First-principles data

Compound	Space group	System	Method	Remark	Result	lab value
SiP	-	sheet, +2% biaxial strain in its plane	LAK	-	IP 6.0 eV	-
Ge<sub>2</sub>SSe	-	ultrathin sheet, uniaxial strain of +4% parallel to the shortest primitive vector, no Poisson relaxation	DFT-LDA	-	IP 4.9 eV	-
orthorhombic Ag<sub>3</sub>Cu<sub>3</sub>Sn<sub>2</sub> intermetallic	Pmm2	-	DFT (PBE)	-	cell volume per atom 17 Å^3/atom	-
LaCo2GeSi	I4mm	-2.25% biaxial strain in the (110) plane, other dimensions held	revPBE	-	DOS near E<sub>F</sub> (about ±0.2 eV) 0.781 states/eV per atom	-
cubic perovskite BaIrO<sub>3</sub>	-	-	DFT (PBEsol)	-	cell volume per atom 13 Å^3/atom	volume = 13.79 Å³/atom (diffraction)
hexagonal BN	P-6m2	-	GFN1-xTB (tight binding)	-	cell volume per atom 9 Å^3/atom	BN (F-43m): volume = 5.91 Å³/atom (diffraction)
SrAl2ZrO6	Imm2	at 1.5 GPa	DFT (PBE)	-	cell volume per atom 11 Å^3/atom	-
tetragonal magnesium chromium oxide (MgCrO<sub>2</sub>)	P4/mmm	-	MACE-MPA-0 (machine-learned potential)	not the ground state	lowest q = 0 optical phonon frequency ν<sub>opt</sub> (minus sign if imaginary) -228.6 cm-1	-
orthorhombic indium gallium aluminum arsenide (InGaAlAs<sub>3</sub>)	Fdd2	-	GFN1-xTB (tight binding)	-	B<sub>0</sub> 57 GPa	-
monoclinic zirconium tantalum carbide (ZrTa<sub>2</sub>C<sub>3</sub>)	C2/m	-	vdW-DF-cx	-	cell volume per atom 12 Å^3/atom	-
TiMnGa2	Cmmm	+2.25% biaxial strain in the (001) plane	r2SCAN meta-GGA	-	net spin moment 0.7 Bohr magnetons per atom	-
trigonal calcium beryllium arsenide (CaBe<sub>2</sub>As<sub>2</sub>)	P-3m1	-1% [0001] uniaxial strain	r2SCAN meta-GGA	-	lowest q = 0 optical phonon frequency ν<sub>opt</sub> (minus sign if imaginary) 95.46 cm-1	-